First-principles data

crystal & symmetry & system & functional & remark & result & lab value \\
\hline
Mn4Ni3Pd & Im-3m & +3% biaxial strain in the (111) plane, other dimensions held & DFT-LDA & doubtful & strain energy E_s 26.11 meV atom⁻¹ & - \\
MnFe2 intermetallic & P-3m1, no. 164 & - & MEAM (force field) & - & mean atomic volume 12.0 Å3/atom & - \\
IrCo2Ag intermetallic & P3m1, no. 156 & - & revPBE & - & electronic density of states near the Fermi level (within about 0.2 eV) 0.860 states/eV per atom; average band velocity magnitude at E_F 3.357 10⁵ m/s; spin polarization P close to the Fermi level -16.57 %; maximum spin magnetic moment on a single atom 1.808 μ_B & - \\
ordered Hf0.5Zr0.5SiO4 & I-4m2, no. 119 & - & DFT (PBEsol) & - & E_form -3.26 eV atom⁻¹ & - \\
potassium iron hafnium oxide KFeHf2O6 & Amm2, no. 38 & - & CHGNet 0.3.0 (machine-learned potential) & not the ground state & mean atomic volume 14.1 Å3/atom & - \\
magnesium zinc oxide Mg2ZnO3 & P-3m1, no. 164 & -1.2% uniaxial strain parallel to [0001] & DFT (PBE) & - & lowest Γ-point phonon frequency excluding acoustic modes (imaginary reported as negative) 135.8 cm^-1; ε_∞ (isotropic average) 3.728; mean long-wavelength refractive index 1.931; birefringence Δn (n_e − n_o) -0.026 & - \\
nickel aluminum fluoride NiAlF5 & C2/m, no. 12 & -0.8% (001) biaxial strain & DFT (r2SCAN) & - & maximum spin magnetic moment on a single atom 1.799 μ_B & - \\
calcium cadmium zinc oxide CaCd3Zn2O6 & P3m1, no. 156 & - & MACE-MPA-0 (machine-learned potential) & without LO-TO splitting & highest phonon wavenumber at q = 0 (without LO–TO splitting) 517 cm^-1 & - \\
ordered In0.5Ga0.5N & P3m1, no. 156 & +1.5% (0001) biaxial strain & DFT (PBEsol) & - & strain energy E_s 5.240 meV atom⁻¹; ⟨σ_∥⟩ (tension positive) 4.374 GPa & - \\
WNb6 intermetallic & Fmmm, no. 69 & -2.4% uniaxial strain parallel to [100] & DFT (PBEsol) & - & electronic density of states near the Fermi level (within about 0.2 eV) 1.165 states/eV per atom; strain energy E_s 5.957 meV atom⁻¹; uniaxial stress σ (positive in tension) -4.276 GPa & - \\
indium gallium arsenide InGa5As6 & Pmm2, no. 25 & applied [001]–[100] shear of +2.25% & DFT (PBEsol) & - & strain energy E_s 1.864 meV atom⁻¹; stress in shear 1.122 GPa & - \\
calcite-type vanadium borate & - & +2.4% (0001) biaxial strain & DFT (PBEsol) & - & electronic density of states near the Fermi level (within about 0.2 eV) 0.442 states/eV per atom; spin polarization P close to the Fermi level 100 %; maximum spin magnetic moment on a single atom 1.583 μ_B; ⟨σ_∥⟩ (tension positive) 9.542 GPa & - \\
Zr2Rh4AlAs & R-3m & - & DFT (r2SCAN) & - & E_form -0.85 eV atom⁻¹ & - \\
LaSi2NbO8 & I-4m2, no. 119 & +1.5% (001) biaxial strain & PBE0@PBE & - & calculated energy gap 4.99 eV & - \\
Li4V5O12 & P-3 & - & PBE+U & - & magnetization M 0.24 μ_B/atom & - \\
ordered SnS1.25Se0.75 & Pm, no. 6 & Pm chemical order, 33% hetero-pairs & DFT-LDA & doubtful: it includes the strain energy of another functional's geometry & ΔE relative to the Pm ordered structure (50% unlike pairs) 2.562 meV atom⁻¹ & - \\
GaAl3N4 & Pm & Pm order with 33% unlike pairs & HSE06@PBE & - & calculated energy gap 4.64 eV & GaAl3N4 (alloy, P63mc): band gap 5.2 eV (film, doped, 295 K, photoluminescence) \\
beta-tin monoselenide & - & +1.5% (010) biaxial strain & rev-vdW-DF2 & - & mean atomic volume 27.6 Å3/atom & unstrained SnSe (Fm-3m): volume 27.27 Å³/atom (diffraction) \\
potassium gold fluoride K2AuF4 & C2/m, no. 12 & - & SevenNet-l3i5 (machine-learned potential) & - & lowest Γ-point phonon frequency excluding acoustic modes (imaginary reported as negative) -85.37 cm^-1 & - \\
KO3Br & R3m & - & DFT (r2SCAN) & - & m_h* (harmonic average over directions) 1.456 m_e & - \\
BiSbN2F2 & - & 2D form & PBE+D3(BJ) & - & E_vac − E_VBM 6.31 eV & - \\
SiH & P-3m1 & -3% biaxial strain in the (0001) plane & PET-MAD-S 1.6+D3(BJ) (machine-learned potential) & - & lowest Γ-point phonon frequency excluding acoustic modes (imaginary reported as negative) 416.0 cm^-1 & - \\
rutile germania & P42/mnm, no. 136 & (001) plane strained biaxially by +1%, remaining dimensions unchanged & DFT (PBEsol) & without LO-TO splitting & highest phonon wavenumber at q = 0 (without LO–TO splitting) 792 cm^-1 & unstrained GeO2 (rutile, P42/mnm): highest zone-centre phonon 870 cm⁻¹ (B2g Raman) \\
K3NaCr2O8 & P-3m1 & -1% uniaxial strain along [0001] & DFT (PBEsol) & - & calculated smallest direct gap 2.902 eV & - \\
rhombohedral antimony & R-3m, no. 166 & - & DFT (PBE) & doubtful & electronic density of states near the Fermi level (within about 0.4 eV) 0.143 states/eV per atom & - \\
calcium fluoride & P42/mnm, no. 136 & - & HSEsol & - & calculated smallest direct gap 8.945 eV & CaF2 (Fm-3m): smallest direct gap 12.1 eV (far-UV reflectance) \\
Ag2Al2SeS3 & C2 & +1.5% biaxial strain in the (001) plane & HSE06@PBE & - & calculated energy gap 2.79 eV & - \\
NiRu & R-3m & on the lattice of NiCu & DFT (r2SCAN) & doubtful & magnetization M 0.00 μ_B/atom & - \\
RuFeIn2 intermetallic & P4/mmm, no. 123 & external pressure of 6 GPa & DFT (PBE) & - & electronic density of states near the Fermi level (within about 0.2 eV) 1.128 states/eV per atom; average band velocity magnitude at E_F 2.642 10⁵ m/s; spin polarization P close to the Fermi level -71.15 %; maximum spin magnetic moment on a single atom 2.026 μ_B & - \\
germanium(IV) nitride & I-43d, no. 220 & - & r2SCAN+D3(BJ) & - & calculated energy gap 1.99 eV & - \\
MnCoNi6 intermetallic & Pmm2, no. 25 & +4.5% uniaxial strain parallel to [001] & MEAM (force field) & - & strain energy E_s 14.93 meV atom⁻¹; uniaxial stress σ (positive in tension) 9.231 GPa & - \\
high quartz (silicon dioxide) & - & +2.4% (0001) biaxial strain & PBE0@PBE & - & calculated energy gap 8.04 eV & unstrained SiO2 (phase not stated): band gap 9.0 eV (300 K) \\